First-principles data

Calculations on ordered Ge$_{0.25}$Si$_{0.75}$O$_2$ (space group Cmmm) ((001) plane strained biaxially by +2.4%) with DFT (PBEsol) yield a lattice constant a of 6.130 Å, a lattice constant b of 6.178 Å, a lattice constant c of 5.409 Å, a density of 4.619 g/cm³, a mean distance to the nearest neighbour of 1.778 Å and a shortest distance from O to its first shell of neighbours of 1.762 Å.
With PET-OMat-S (machine-learned potential), we obtain for SnSi$_2$ (space group Fm$\bar{3}$m) an energy relative to the Cm structure of 594.6 meV/atom.
With rSCAN, we obtain for Cu$_2$TaYSi$_4$ (space group P4mm) ((110) plane strained biaxially by +2.4%) a density of states within about 0.2 eV of the Fermi level of 0.266 states/eV per atom.
With DFT (PBEsol), we obtain for Mn2VNbO6 (space group R3) (remark: not the ground state; doubtful) a density of states within about 0.2 eV of the Fermi level of 0.785 states/eV per atom and a spin polarisation near the Fermi level of -1.05 %.
Calculations on SnGe$_4$Si (space group P3m1) with PET-OMat-S (machine-learned potential) (remark: without LO-TO splitting) yield a highest zone-center phonon frequency of 366 cm-1.
With DFT (PBE), we obtain for Pb$_3$Sn (space group P$\bar{4}$m2) a formation energy of 0.2 eV/atom.
With GW (G0W0@PBE), we obtain for HfSiO$_4$ (space group I$\bar{4}$m2) ((001) plane strained biaxially by +1.5%) a theoretical band gap of 6.3 eV. In the lab, unstrained HfSiO4 (amorphous) shows a band gap of 6.0 eV.
Calculations on NaO (space group P6$_3$/mmc) with AM05 (remark: doubtful) yield a density of states within about 0.4 eV of the Fermi level of 1.782 states/eV per atom.
Calculations on wurtzite AlAs (space group P63mc) (+1.5% shear strain between [0001] and [11-20]) with DFT (PBEsol) yield a theoretical smallest direct gap of 1.672 eV. Experiment gives unstrained AlAs (cubic, F-43m) a smallest direct gap of 2.95 eV.
With DFT (PBEsol), we obtain for TiMgO$_3$ (space group Cm) a volume of 10 Å³/atom. In the lab, TiMgO3 (R-3) shows a volume of 10.25 Å³/atom (diffraction).
Calculations on C15 Al$_2$Ca with DFT (PBE) yield a volume of 22 Å³/atom. When it is measured, the volume is 21.49 Å³/atom (diffraction).
Calculations on alpha-TiO (space group C2/m) ((001) plane strained biaxially by +2%) with GFN1-xTB (tight binding) (remark: doubtful: it relaxed to a cell whose proportions differ from the given one's by over 8%) yield a density of states within about 0.2 eV of the Fermi level of 1.315 states/eV per atom, an energy relative to the unstrained cell of 5.656 meV/atom and a mean in-plane stress, positive in tension of 3.666 GPa.
With DFT (PBEsol), we obtain for CsGeBrCl$_2$ (space group P4/mmm) (using the CsSnBrCl$_2$ cell parameters) a mean distance to the nearest neighbour of 3.007 Å and a mean distance from the Ge site to its 6 nearest neighbours of 2.800 Å.
Calculations on Sc$_5$GaN$_6$ (space group P$\bar{6}$m2) (under uniaxial strain of +1.5% in the [0001] direction) with DFT (r2SCAN) yield a hole mass (harmonic mean over directions) of 0.322 m_e, an energy relative to the unstrained cell of 2.175 meV/atom and a uniaxial stress, positive in tension of 3.854 GPa.
With GFN1-xTB (tight binding), we obtain for Al$_2$Ga$_5$PAs$_6$ (space group R3m) a lowest optical phonon at the zone centre (negative if imaginary) of 28.99 cm⁻¹.
With TPSS, we obtain for Al$_3$P$_2$As (space group P3m1) a volume of 22 Å³/atom.
With DFT (PBEsol), we obtain for ZnPtLi$_2$ (space group P4/mmm) (remark: doubtful) a lattice constant a of 3.201 Å.
Calculations on HgMg$_2$SeTe$_2$ (space group I$\bar{4}$m2) ((001) plane strained biaxially by +1.2%) with DFT (PBE) yield a lowest optical phonon at the zone centre (negative if imaginary) of 28.45 cm⁻¹.
With DFT (PBEsol), we obtain for defect chalcopyrite Al$_2$CdSe$_4$ (space group I$\bar{4}$) a lattice constant a of 5.743 Å, a lattice constant c of 10.74 Å, a density of 4.522 g/cm³, a mean distance to the nearest neighbour of 2.440 Å, a shortest distance from Se to its first shell of neighbours of 2.406 Å and a longest distance from Se to its first shell of neighbours of 2.639 Å. Experiment gives Al2CdSe4 (I-4) a = 5.74, c = 10.6 Å and a density of 4.54 g/cm³ (defect chalcopyrite).
With DFT (PBEsol), we obtain for SnInAg$_5$Sb (space group Pmm2) ((001) plane strained biaxially by -3%) a density of states within about 0.2 eV of the Fermi level of 0.312 states/eV per atom, an energy relative to the unstrained cell of 5.598 meV/atom and a mean in-plane stress, positive in tension of -0.977 GPa.
Calculations on AlIn$_2$N$_3$ (space group Cmc2$_1$) (at p = 20 GPa) with PBEsol+D3(BJ) yield a volume of 12 Å³/atom.
Calculations on Ba2TiNbO6 (space group P4/mmm) (-2% uniaxial strain along [100]) with SevenNet-0 (machine-learned potential) yield a volume of 14 Å³/atom.
Calculations on In5GaAl2N8 (space group Cm) (-3.6% biaxial strain in the (001) plane, other dimensions held) with HSE06@PBE yield a theoretical band gap of 1.8 eV.
Calculations on VW2NbS8 (space group Pmm2) (+1% uniaxial strain along [100]) with PBE+D3(BJ) yield a net magnetic moment of 0.1 μB/atom.
Calculations on ZrHfS$_2$Se$_2$ (space group P$\bar{3}$m1) with DFT (LDA) yield a volume of 22 Å³/atom.
Calculations on MnCoAl2 (space group P4/mmm) with DFT (PBEsol) yield a density of 5.921 g/cm³, a mean distance to the nearest neighbour of 2.482 Å, a lattice constant a of 4.075 Å, a lattice constant c of 2.835 Å and a mean distance from the Co site to its 8 nearest neighbours of 2.482 Å.
Calculations on a two-dimensional structure of GeBi$_2$Te$_4$ with HSEsol yield a theoretical band gap of 1.3 eV.
With hybrid DFT (HSE06), we obtain for K2PbGeO4 (space group C2) a theoretical band gap of 3.9 eV.
With DFT (LDA), we obtain for Zr2CN (space group P4/mmm) a volume of 12 Å³/atom.
With DFT (PBE), we obtain for NiRuSi$_4$ (space group R$\bar{3}$m) (at p = 7.5 GPa) a volume of 14 Å³/atom.
Calculations on Pb2Cd3ZnSe6 (space group P4/mmm) (at 1 GPa) with DFT (r2SCAN) yield a density of states within about 0.4 eV of the Fermi level of 0.118 states/eV per atom.
Calculations on L10 FeNi (space group P4/mmm) with AM05 yield a theoretical band gap of 0.0 eV.